Computed values

According to HSE06, CCdTS (Pmn2<sub>1</sub>) has a calculated minimum direct band gap of 1.16 eV. Measurements on Cu2CdSnS4 (tetragonal, I-42m) find a band gap of 1.38 eV.
According to HSE06, chalcopyrite silver indium diselenide has a calculated minimum direct band gap of 0.93 eV. In experiments on it, the band gap is 1.2 eV (powder, optical band gap).
At the HSE06 level, SrCaPb (Pnma) shows a calculated minimum direct band gap of 0.58 eV.
According to HSE06, CuPtS<sub>3</sub>Sb (P2<sub>1</sub>2<sub>1</sub>2<sub>1</sub>) has a calculated minimum direct band gap of 1.38 eV and a calculated E<sub>gap</sub> with SO coupling of 1.19 eV.
At the HSE06 level, Bi<sub>4</sub>CaS<sub>7</sub> (Cm) shows a calculated minimum direct band gap of 1.71 eV.
At the HSE06 level, As<sub>3</sub>IrO<sub>9</sub> (C2/c) shows a calculated minimum direct band gap of 2.10 eV.
According to HSE06, MoO<sub>6</sub>V<sub>3</sub> (R3) has a calculated minimum direct band gap of 1.81 eV and a calculated E<sub>gap</sub> with SO coupling of 1.53 eV.
At the HSE06 level, silver gallium telluride (I-42d) shows a calculated minimum direct band gap of 1.18 eV. Measurements on it find a band gap of 1.31 eV (chalcopyrite, 300 K, direct).
According to HSE06, AsGe<sub>2</sub>P<sub>3</sub>Zn<sub>2</sub> (C2) has a calculated minimum direct band gap of 1.93 eV and a calculated E<sub>gap</sub> with SO coupling of 1.75 eV.
At the HSE06 level, Dy<sub>2</sub>MgS<sub>4</sub> (Fd-3m) (remark: 4f levels left out) shows a calculated minimum direct band gap of 2.70 eV.
According to r2SCANh, BeSnAsP (Cc) has a calculated minimum direct band gap of 1.67 eV, a calculated E<sub>gap</sub> with SO coupling of 1.43 eV, a calculated density of 4.65 g/cm^3 and an E<sub>hull</sub> (compound itself excluded from the hull) of 5 meV per atom.
At the r²SCAN level, CdHg<sub>2</sub>S<sub>4</sub>Zn (I-42m) shows a calculated minimum direct band gap of 0.76 eV.
At the HSE06 level, HgAu3I3 (C2/m) shows a calculated minimum direct band gap of 1.21 eV.
At the HSE06 level, AgCl<sub>8</sub>Mn<sub>3</sub> (C2/m) shows a calculated minimum direct band gap of 0.40 eV.
At the HSE06 level, N<sub>3</sub>Sc<sub>2</sub>Y (P-3m1) shows a calculated minimum direct band gap of 1.77 eV.
At the HSE06 level, BaCaGa<sub>4</sub>O<sub>8</sub> (Imm2) shows a calculated minimum direct band gap of 4.89 eV and a calculated E<sub>gap</sub> with SO coupling of 4.89 eV.
According to HSE06, YAgCr2O8 (I-4) has a calculated minimum direct band gap of 2.67 eV.
At the HSE06 level, Au<sub>2</sub>BaGeS<sub>4</sub> (I222) shows a calculated minimum direct band gap of 1.70 eV.
At the HSE06 level, cadmium diphosphide (I4<sub>1</sub>22) shows a calculated minimum direct band gap of 2.18 eV. Experiment gives CdP2 (P43212) a band gap of 2.02 eV (single crystal, 293 K).
At the HSEsol level, alpha-BiBO shows a calculated minimum direct band gap of 5.84 eV, a calculated density of 4.96 g/cm^3 and an E<sub>hull</sub> (compound itself excluded from the hull) of 36 meV per atom. As measured, BiB3O6 (C2) has a density of 4.9 g/cm³.
At the HSE06 level, Cu<sub>3</sub>DyS<sub>3</sub> (R-3) (remark: 4f levels left out) shows a calculated minimum direct band gap of 2.50 eV. Measurements on Cu3DyS3 (trigonal, P-3) find a band gap of 1.6 eV (conductivity).
According to r2SCANh, Bi<sub>2</sub>Ca<sub>3</sub>La<sub>2</sub>O<sub>12</sub>Sr (P1) has a calculated minimum direct band gap of 4.13 eV, a calculated density of 6.26 g/cm^3 and an E<sub>hull</sub> (compound itself excluded from the hull) of 4 meV per atom.
At the HSE06 level, O<sub>13</sub>Se<sub>4</sub>Ta<sub>2</sub> (Pc) shows a calculated minimum direct band gap of 4.12 eV.
At the HSE06 level, RhSSb (P2<sub>1</sub>3) shows a calculated minimum direct band gap of 1.84 eV.